Simulation summary

crystal, symmetry, system, lab value, theory, remark, result
LiNO2, Imm2, -, -, GW (G0W0 from PBE), -, theoretical minimum vertical band gap 5.691 eV
monoclinic WZrO5, "Pm, No. 6", -1% biaxial strain in the (001) plane, -, DFT (r2SCAN), -, CBM effective mass 0.82 m_0
orthorhombic CuMgO2, "Amm2, No. 38", -, -, MACE-MPA-0 (machine-learned potential), -, enthalpy of formation -1.69 eV per atom
Zr2As3PS12, Pm, +0.75% shear strain between [001] and [010], -, PBE0@PBE, -, theoretical minimum vertical band gap 2.681 eV
orthorhombic TiPbBa2O6, "Pmm2, No. 25", -1.2% uniaxial strain along [100], -, revTPSS, -, CBM effective mass 0.27 m_0
monoclinic W3NbS8, "Cm, No. 8", -3% uniaxial strain along [010], -, DFT (LDA), -, density of states within about 0.4 eV of the Fermi energy 0.324 states/eV per atom
cubic NiAl2O4 (nickel aluminate), "Fd-3m, No. 227", "+1.5% uniaxial strain along [110], other dimensions held", -, PET-OMat-S (machine-learned potential), -, strain energy per atom 2.015 meV/atom; uniaxial stress σ (positive in tension) 4.550 GPa
trigonal ordered Ga0.5Al0.5N, "P3m1, No. 156", +1.5% biaxial strain in the (0001) plane, -, DFT (r2SCAN), -, theoretical band gap 3.13 eV
AlSb, -, sheet, -, MS2, -, WF 4.24 eV
NbCo2Al, P4/mmm, -, -, DFT-PBEsol, without LO-TO splitting, maximum zone-center phonon frequency (no LO-TO splitting) 350 1/cm
Ge2Y2Te5, P-3m1, -1% uniaxial strain along [1-100], -, rev-vdW-DF2, -, unit-cell edge length a 4.267 Å; unit cell dimension c 17.44 Å; mass density 5.768 g/cm^3; mean distance to the closest neighbouring atom 2.982 Å; minimum first-shell coordination distance d_min of Y 2.961 Å; longest Y bond length in the first coordination shell 3.210 Å
orthorhombic Ca6SiGeO2, "Imm2, No. 44", -, "Ca6SiGeO2 (alloy, Pnma): band gap 0.84 eV (diffuse reflectance)", HSE06@PBE, -, theoretical minimum vertical band gap 0.817 eV
hexagonal ReMoSe4, "P-6m2, No. 187", -, -, rev-vdW-DF2, -, volume 20.2 Å³ per atom
La2ScCr, Pmm2, -, -, MACE-MPA-0 (machine-learned potential), -, enthalpy of formation 0.42 eV per atom
rhombohedral NaBiO3 (sodium bismuthate), "R3c, No. 161", -, NaBiO3 (R-3): density 6.5 g/cm³ (given as relative density), DFT-PBEsol, -, mass density 6.992 g/cm^3; mean distance to the closest neighbouring atom 2.137 Å; unit-cell edge length a 5.697 Å; unit cell dimension c 14.20 Å; average distance from the Bi site to its 6 nearest neighbors 2.122 Å
cubic ordered Al0.25Ga0.75P, "P-43m, No. 215", +2.4% biaxial strain in the (001) plane, -, DFT-PBE, doubtful, CBM effective mass 0.32 m_0
WReSe4, P-6m2, -, -, PBE+D3(BJ), -, density of states within about 0.2 eV of the Fermi energy 0.548 states/eV per atom; spin polarization P close to the Fermi level 11.26 %
orthorhombic CuIrF8, "Imm2, No. 44", -0.75% uniaxial strain along [100], -, PET-OMat-S+D3(BJ) (machine-learned potential), -, volume 13.4 Å³ per atom
rhombohedral RbAsF6 (rubidium hexafluoroarsenate), "R-3, No. 148", -, -, DFT-PBEsol, -, ε(0) 5.8
rhombohedral Al5Ta, "R-3c, No. 167", +0.75% uniaxial strain along [0001], -, EAM (force field), doubtful: it relaxed to a cell whose proportions differ from the given one's by over 8%, strain energy per atom 0.230 meV/atom; uniaxial stress σ (positive in tension) 0.607 GPa
tetragonal MnTiCa2O6, "P4/mmm, No. 123", -, -, revPBE, not the ground state, maximum atom-resolved spin moment 2.265 Bohr magnetons
K2AgBiSb2, P-4m2, -, -, RPBE, without LO-TO splitting, maximum zone-center phonon frequency (no LO-TO splitting) 117 1/cm
tetragonal Ru2CaSrO6, "I-42m, No. 121", +0.5% biaxial strain in the (001) plane, -, DFT-PBE, -, unit-cell edge length a 5.516 Å; unit cell dimension c 7.961 Å; mass density 5.838 g/cm^3; mean distance to the closest neighbouring atom 2.096 Å; minimum first-shell coordination distance d_min of Ca 2.419 Å; longest Ca bond length in the first coordination shell 2.419 Å
cubic Cr4InAuS8, "F-43m, No. 216", spins alternating (001) planes, -, DFT (r2SCAN), -, total magnetic moment per atom 0.00 μ_B/atom
hcp iron, "P63/mmc, No. 194", -, -, DFT (LDA), doubtful, density of states within about 0.2 eV of the Fermi energy 1.252 states/eV per atom; mean Fermi velocity ⟨v_F⟩ 3.659 10⁵ m/s
RbMg4ScAs4, P2/m, +3% biaxial strain in the (001) plane, -, HSE03, -, theoretical minimum vertical band gap 0.935 eV
monoclinic WHfN2, "C2/m, No. 12", -, -, DFT-PBEsol, -, unit-cell edge length a 12.60 Å; b-axis length 2.956 Å; unit cell dimension c 7.686 Å; mass density 15.07 g/cm^3; mean distance to the closest neighbouring atom 2.199 Å; lattice parameter β (conventional cell) 115.7 °
ZrTi3NbN5, I4mm, -, -, DFT (r2SCAN), -, enthalpy of formation -1.78 eV per atom
tetragonal Sn5CuO6, "P4mm, No. 99", -, -, rev-vdW-DF2, -, unit-cell edge length a 3.842 Å; unit cell dimension c 13.93 Å; mass density 6.085 g/cm^3; mean distance to the closest neighbouring atom 2.171 Å; minimum first-shell coordination distance d_min of O 1.954 Å; longest O bond length in the first coordination shell 2.262 Å
orthorhombic CsGe, "Cmcm, No. 63", -, -, TPSS, -, density of states within about 0.2 eV of the Fermi energy 0.617 states/eV per atom
InAlSb2, P3m1, +1.5% uniaxial strain along [11-20], -, DFT (r2SCAN), -, theoretical minimum vertical band gap 0.741 eV
tetragonal NiCoW8Si2, "P422, No. 89", -1.5% biaxial strain in the (001) plane, -, DFT-PBEsol, -, volume 13.8 Å³ per atom